First-principles data

cubic antiperovskite Ca3AsN by HSE06 hybrid DFT → calculated direct band gap 1.49 eV
monoclinic Rb2AgAuI6 in C2/m by r2SCAN+rVV10 → theoretical density 5.18 g cm⁻³, decomposition energy (negative if stable) 3 meV atom⁻¹, energy of cohesion 2.52 eV/atom
RbIr2Si2 in I4/mmm by r2SCAN meta-GGA → ΔH_f -0.51 eV/atom
CdAsP in P4122 by r2SCAN+rVV10 → V/N 23.4 Å^3/atom
cubic Tm3Mg in Fm-3m by GGA-PBE (remark: 4f moments left out) → magnetic moment 0.00 μB/atom
tetragonal CaMn2N2 in P-4m2 by r2SCAN meta-GGA → V/N 14.0 Å^3/atom
BaPt in P63/mmc by r2SCAN meta-GGA → theoretical density 9.05 g cm⁻³, decomposition energy (negative if stable) -43 meV atom⁻¹, energy of cohesion 4.75 eV/atom, D(E_F) 0.25 per eV per atom
tetragonal ThSiTe in I4/mmm by GGA-PBE → V/N 26.7 Å^3/atom
K2NiP2 in Cmcm by GGA-PBE → V/N 26.4 Å^3/atom [experiment: volume = 24.76 Å³/atom (diffraction)]
orthorhombic Tl2CdSnSe4 in Cmcm by r2SCAN+rVV10 → calculated energy band gap 0.93 eV [experiment: Tl2CdSnSe4 (I-42m): band gap = 1.39 eV (optical)]
MnH2F3(HF2) in C2 by r2SCAN+U+rVV10 → ΔH_f -2.05 eV/atom
wolframite-type GaTaO4 in P2/c by r2SCAN meta-GGA → electronic contribution to the dielectric constant from r2SCAN 4.62
Gd3InN in Pm-3m by r2SCAN meta-GGA → shear modulus μ 60.1 GPa, elastic modulus 146 GPa
Th2I5BrCl2 in P1 by r2SCAN+rVV10 → V/N 35.2 Å^3/atom
NiCo3ScO8 in C2/m by r2SCAN+U → ΔH_f -1.56 eV/atom
orthorhombic Na2Ba4W2O11 in Amm2 by HSE06 hybrid DFT → calculated direct band gap 4.88 eV
cubic BaAgTiRuO6 in F-43m by r2SCAN meta-GGA → ΔH_f -2.06 eV/atom
CdCl2-type NiO2 by r2SCAN+U → theoretical density 4.89 g cm⁻³, decomposition energy (negative if stable) 144 meV atom⁻¹
orthorhombic SrCaSi in Pnma, gap: HSE06, wavelength: 589, thickness: 500 by r2SCAN with independent particles and HSE06's gap → ion-clamped dielectric constant within the independent-particle approximation (IPA) 12.29
hexagonal ZrSiB in P6_3/mmc by r2SCAN meta-GGA → theoretical density 5.48 g cm⁻³, decomposition energy (negative if stable) 296 meV atom⁻¹, energy of cohesion 6.08 eV/atom, D(E_F) 0.56 per eV per atom
hexagonal CsFeO3 in P6_3/mmc by r2SCAN+U → theoretical density 4.62 g cm⁻³
MnFeF6 in P2/c by r2SCAN+U → V/N 12.6 Å^3/atom
tetragonal LiNiH2 in P4/mmm by r2SCAN meta-GGA → magnetic moment 0.00 μB/atom
tetragonal Zr2Zn in I4/mmm by r2SCAN meta-GGA → magnetic moment 0.00 μB/atom
rhombohedral CsNbF6 in R-3m by GGA-PBE → V/N 20.8 Å^3/atom [experiment: CsNbF6 (R-3): volume = 18.22 Å³/atom (diffraction)]
tetragonal PdAu2O4 in I4_1/a by HSE06 hybrid DFT → calculated direct band gap 1.86 eV
MnAs in Fm-3m by r2SCAN meta-GGA → theoretical density 6.04 g cm⁻³, decomposition energy (negative if stable) 49 meV atom⁻¹, energy of cohesion 3.45 eV/atom, D(E_F) 0.30 per eV per atom [experiment: MnAs (P63/mmc): density = 6.17 g/cm³ (powder, 293 K)]
Mg2CrF6 in Pmn21 by r2SCAN+rVV10 → theoretical density 3.42 g cm⁻³, decomposition energy (negative if stable) 53 meV atom⁻¹, energy of cohesion 4.87 eV/atom
hexagonal GdZn3P3 in P6_3/mmc by r2SCAN+rVV10 (remark: the magnetic order is undecided) → magnetic moment 0.00 μB/atom
orthorhombic CaHfO3 in Pnma by HSE06 hybrid DFT → V/N 12.7 Å^3/atom
VFeCoBe in R-3m by r2SCAN meta-GGA → V/N 10.0 Å^3/atom
orthorhombic Na3Fe2O4 in C222_1 by HSE06 hybrid DFT → E_g (HSE06) 1.90 eV